r²SCAN gives orthorhombic WBi₄O₈Te in Ima2 a volume per atom of 16.3 Å^3/atom.

r²SCAN predicts that orthorhombic Fe₂Mn₂AsS in Cmcm has a volume per atom of 15.2 Å^3/atom.

HSE06 gives cubic NbK₂SbO₆ in Fm3̄m a volume per atom of 12.5 Å^3/atom.

HSE06 gives cubic thulium sesquioxide (Tm₂O₃) in Ia3̄ a volume per atom of 14.0 Å^3/atom. Experimentally, Tm2O3 (Ia-3) has a volume of 14.43 Å³/atom (diffraction).

r²SCAN+U predicts that triclinic WVMg₂O₆ in P1 has a volume per atom of 10.6 Å^3/atom.

r²SCAN predicts that BeSiB2P4 in I-4 has a volume per atom of 14.0 Å^3/atom.

r²SCAN predicts that monoclinic YSiBrF₄ in P2₁/m has a volume per atom of 20.9 Å^3/atom.

r²SCAN predicts that γ-lithium aluminium oxide has a volume per atom of 10.4 Å^3/atom. When LiAlO2 (P41212) is measured, the volume is 10.52 Å³/atom (diffraction).